DFT-PBEsol gives Lu2AsTe (space group R3m) a volume of 24.3 Å³ per atom.
SevenNet-0 (machine-learned potential) gives BeCu2SnSe3S (space group P1) a volume of 21.2 Å³ per atom.
DFT-PBEsol gives VSn (space group Cmmm) a volume of 19.3 Å³ per atom.
optB86b-vdW gives Ga3AlPAs3 (space group Pmm2) (+3% biaxial strain in the (001) plane) a volume of 23.2 Å³ per atom.
HISS+SOC predicts that Au3Cu5 (space group Cmmm) (+2.4% biaxial strain in the (001) plane) has a volume of 14.2 Å³ per atom.
hybrid DFT (HSE06) predicts that LaPdNi4 (space group Cmmm) (remark: doubtful) has a volume of 15.8 Å³ per atom.
DFT (r2SCAN) predicts that MoCuAl2 (space group P4/mmm) has a volume of 14.0 Å³ per atom.
PET-OMat-S+D3(BJ) (machine-learned potential) predicts that chalcopyrite ZnSnAs2 has a volume of 25.3 Å³ per atom. As measured, ZnSnAs2 (I-42d) has a volume of 25.04 Å³/atom (diffraction).
GFN1-xTB (tight binding) predicts that Ge3Si (space group P-3m1) has a volume of 23.7 Å³ per atom.
hybrid DFT (HSE06) predicts that Hf3ZrRh2 (space group P4/mmm) has a volume of 19.0 Å³ per atom.
DFT (r2SCAN) predicts that Zn4SSe3 (space group Cm) has a volume of 21.9 Å³ per atom.
GFN1-xTB (tight binding) gives Ga4Al3P7 (space group R3m) a volume of 22.0 Å³ per atom.